Computed values

Compound, Symmetry, System, Method, Atomic volume [Å³ per atom], measured
Gd₂Pt₁₇, R3̄m, -, GGA-PBE, 17.5, -
CsRbKTe3, Amm2, -, r²SCAN, 48.7, -
KLiSe, Pnma, -, HSE, 26.5, KLiSe (P4/nmm): volume = 24.62 Å³/atom (diffraction)
RbLa(O₂)₂, I4/mcm, nonmagnetic calculation, HSE, 18.9, -
V₃Fe₂B₁₄, R3̄m, -, r²SCAN, 7.5, -
Na2BeGeO4, I-4, -, r²SCANh, 11.0, -
Ca₂MnAs₂, Cmc2₁, -, r²SCAN, 24.4, -
KAl(SO4)2, R-3, -, HSE, 13.3, KAl(SO4)2 (P321): volume = 12.72 Å³/atom (diffraction)
Ta₅C₃S₄, P3m1, -, GGA-PBE, 16.8, -
AgPt₃O₆, Cmmm, -, r²SCAN, 11.7, -
AcNiO3, Pm-3m, -, r²SCAN, 11.8, -
Li3Ga2H8(BH4), P1, -, r²SCAN, 10.5, -
Ca₂I₂O₇, C2/m, -, r²SCAN, 17.4, -
Zr₂Co₂PbTe, I4̄2d, -, r²SCAN, 19.0, -
ZrPt, Cm, nonmagnetic calculation, r²SCAN, 19.1, ZrPt (Pm-3m): volume = 18.13 Å³/atom (diffraction)
Gd4Cu5Zn3, Pm, -, GGA-PBE, 19.1, -
SrPt₂As₂, P4/nmm, -, GGA-PBE, 20.5, -
AuReO4, Cmcm, -, GGA-PBE, 23.1, -
YCo₃Ni₂, P6/mmm, -, r²SCAN+rVV10, 13.5, -
RbTcF4, C2/c, -, PBE0, 18.4, -
KTaWO₆, P4₁, -, r²SCAN, 15.6, -
YNb₄N₅, R3̄m, nonmagnetic calculation, r²SCAN, 11.3, -
Cs₃LuF₆, P2₁/c, -, r²SCAN, 23.4, -
Np₃Zr₃Ru₄Pb₂, P4/mmm, -, GGA-PBE, 21.0, -